r2SCAN predicts that InGaAl2N4 in C2/m has a volume of 9.7 Å³ per atom.
LDA gives WNb2TaS8 in Imm2 a density of states within about 0.4 eV of the Fermi level of 0.592 states/eV per atom.
r²SCAN+D3(BJ) gives Nb4TeS7 in P3m1 a density of states within about 0.4 eV of the Fermi level of 0.520 states/eV per atom.
r²SCAN+rVV10 gives VZrSnTe6 in Cm a mean distance from the Sn site to its 6 nearest neighbours of 2.958 Å.
MACE-MPA-0 (machine-learned potential) predicts that NiPtFe6 in Fm-3m has a lowest optical phonon at the zone centre (negative if imaginary) of 97.96 cm⁻¹.
WC predicts that In2KTlO2 in Cm has a density of states within about 0.2 eV of the Fermi level of 0.127 states/eV per atom.
rVV10 predicts that C3H12AlN in R3m (remark: doubtful) has an electron effective mass of 1.77 electron masses.
DD-r²SCANH predicts that AgC5N6H3 in P21/c (-1.2% uniaxial strain along [001]) has a theoretical band gap of 3.89 eV.
HSE06 gives ZnTiO3 in Pnma (on the lattice of CdTiO3) a median energy of the optical transitions of 6.767 eV.
PBEsol predicts that Pb2Sn4STe5 in P3m1 (uniaxial strain ∥ [11-20]: -1.5%) has a volume of 30.4 Å³ per atom.
HSE06 gives Zn2AuGe in P4/mmm a theoretical band gap of 0.00 eV.
r2SCAN gives CuMgSTe in P4/mmm (pressure: 1.5 GPa) a volume of 19.5 Å³ per atom.
r²SCAN+D3(BJ) predicts that C24H16S2 in P2_1/c (pressure: 2 GPa) has a volume of 8.6 Å³ per atom. Experiment gives C24H16S2 (P21/c) at ambient pressure a volume of 10.14 Å³/atom (293 K, diffraction).
HSE06 gives MoZr8 in I4/mmm a density of states within about 0.2 eV of the Fermi level of 1.245 states/eV per atom.
revM06 predicts that B8 baria has an onset of strong absorption (10 per μm) of 6.237 eV, a reflectance at 589 nm of 9.699 %, a refractive index at 589 nm of 1.905, an extinction coefficient at 589 nm of 0.000, a refractive index at 193 nm of 2.353 and an extinction coefficient at 193 nm of 0.165. In experiments on BaO (Fm-3m), the refractive index is 1.98 (at 589.3 nm, 293 K).
r2SCAN predicts that Pt4Sr3BaTe4 in C2/m (uniaxial strain ∥ [010]: -0.5%) has a volume of 27.2 Å³ per atom.